Calculated properties

| Crystal | Space group | Case | lab value | Functional | Volume [Å³ per atom] |
|---|---|---|---|---|---|
| ZrTaSi | P4/nmm | - | - | PET-OMAD-S (machine-learned potential) | 17.8 |
| Al4PAs3 | Amm2 | at 6 GPa | - | PET-OMAD-S (machine-learned potential) | 20.7 |
| Y3GaAl2N6 | P3m1 | - | - | MACE-MPA-0 (machine-learned potential) | 14.6 |
| InGa3P2Sb2 | P-4m2 | -3% biaxial strain in the (001) plane | - | DFT-HSE06 | 24.9 |
| Sn4GeSe6 | C2/m | - | - | DFT-PBEsol | 25.9 |
| rock salt InP | Fm-3m | - | InP (F-43m): volume 25.41 Å³/atom (diffraction) | PET-MAD-S 1.6 (machine-learned potential) | 20.7 |
| hawleyite (CdS) | - | -0.5% uniaxial strain along [001] | unstrained CdS (F-43m): volume 24.81 Å³/atom (diffraction) | DFT-PBEsol | 24.7 |
| Zn2SnSiAs4 | I-4 | - | - | PET-MAD-S 1.6+D3(BJ) (machine-learned potential) | 22.9 |